Computed values

1. GaLaH6 (space group R-3m): MACE-MPA-0 (machine-learned potential) elastic stiffness c11 129.6 GPa, elastic stiffness c12 43.26 GPa, elastic stiffness c13 36.58 GPa, elastic stiffness c33 84.28 GPa, elastic stiffness c44 6.03 GPa
2. AlPdMg2 (space group P63/mmc): EAM (force field) (remark: without LO-TO splitting) ω_max(Γ) 304 cm^-1
3. V2WS2Se4 (space group P3m1), spin-unpolarized: r2SCAN+D3(BJ) density of electronic states g(E) within roughly 0.4 eV on either side of the Fermi level 0.508 states/eV per atom
4. SnPtRhSc (space group I-4m2): DFT (LDA) (remark: doubtful: the average over energy may be far from the value at the Fermi level itself, and can even change the other way) density of electronic states g(E) within roughly 0.2 eV on either side of the Fermi level 0.474 states/eV per atom
5. Ni5Mn3 (space group Cmmm), uniaxially strained by -1% along [010]: PBEsol+DMFT maximum dynamically screened moment of a d shell in the paramagnetic state 3.413 Bohr magnetons, largest instantaneous d-shell magnetic moment 3.596 Bohr magnetons
6. Sn2GeTeSe3 (space group P1), P1 ordering, 42% unlike pairs: DFT (PBEsol) E_f -0.27 eV atom⁻¹
7. Li2TiF6 (space group P42/mnm), +1.6% biaxial strain in the (100) plane: DFT (r2SCAN) mean atomic volume 10.6 Å3/atom [measured: unstrained Li2TiF6 (P42/mnm): volume = 10.64 Å³/atom (diffraction)]
8. Pd6CoFe (space group P4/mmm): DFT (PBEsol) lattice constant a 3.809 angstrom, lattice parameter c 7.630 angstrom, crystallographic density Dx 11.30 g/cc, mean distance to the closest neighbouring atom 2.693 angstrom, shortest Co nearest-neighbour distance 2.692 angstrom, maximum first-shell Co–neighbour separation r_max 2.694 angstrom
9. Sc2Ca2O5 (space group Pbam), external pressure of 6 GPa: DFT (PBEsol) calculated energy gap 3.33 eV
10. CSe2 (space group Cmce), at 3 GPa: r2SCAN+D3(BJ) lattice constant a 5.973 angstrom, lattice parameter b 5.409 angstrom, lattice parameter c 8.649 angstrom, crystallographic density Dx 4.040 g/cc, mean distance to the closest neighbouring atom 1.690 angstrom
11. Ir3TaO8 (space group R-3): vdW-DF-C09 mean atomic volume 9.9 Å3/atom
12. HgRb2Cs2Sb2 (space group R-3m), -2% equibiaxial strain in (0001): DFT (r2SCAN) mean atomic volume 51.3 Å3/atom
13. MnO2 (space group Pnnm), +1% equibiaxial strain in (001): DFT (LDA) magnetic moment 0.00 μB/atom
14. AlBi2MnO6 (space group R3): BEEF-vdW mean atomic volume 12.2 Å3/atom
15. GeSb2SeTe3 (space group Pm), -3% (001) biaxial strain, out-of-plane dimension fixed: rev-vdW-DF2 mean distance to the closest neighbouring atom 2.891 angstrom, shortest Sb nearest-neighbour distance 2.943 angstrom, maximum first-shell Sb–neighbour separation r_max 3.156 angstrom
16. rutile VO2 (space group P42/mnm), uniaxially strained by -1.5% along [110]: MACE-MPA-0 (machine-learned potential) energy relative to the unstrained structure 2.225 meV/atom, stress along the uniaxial loading direction (positive for tension) -4.596 GPa
17. CdCu2SiS2Se2 (space group C2): DD-PBE0 calculated minimum direct energy gap 1.675 eV
18. EuI3 (space group P63/m): MACE-MPA-0 (machine-learned potential) (remark: doubtful: it relaxed to a cell whose proportions differ from the given one's by over 8%) mean atomic volume 39.6 Å3/atom
19. CaSiP2O8 (space group C2/c): DFT (LDA) (remark: doubtful: it includes the strain energy of another functional's geometry) E_f -2.97 eV atom⁻¹
20. PoCl2 (space group P4/mmm), optimization started from an orthorhombic Pmmm cell: DFT (PBEsol) density of electronic states g(E) within roughly 0.2 eV on either side of the Fermi level 0.495 states/eV per atom, mean Fermi velocity ⟨vF⟩ 8.119 10⁵ m/s, elastic stiffness c11 99.75 GPa, elastic stiffness c12 14.46 GPa, elastic stiffness c13 30.76 GPa, elastic stiffness c33 104.3 GPa
21. ZnHg2MgTe4 (space group P-4m2), uniaxially strained by +0.5% along [001]: DFT (r2SCAN) effective mass of electrons 0.07 m_e
22. Ga4PAsSb2 (space group I-42m): DFT (r2SCAN) effective mass of electrons 0.05 m_e
23. SbCl5 (space group P63/mmc), external pressure of 1.5 GPa: LDA (VWN) calculated minimum direct energy gap 1.365 eV
24. TaPtSe4 (space group P-3m1), P-3m1 order with 50% unlike pairs: vdW-DF2 calculated energy gap 0.00 eV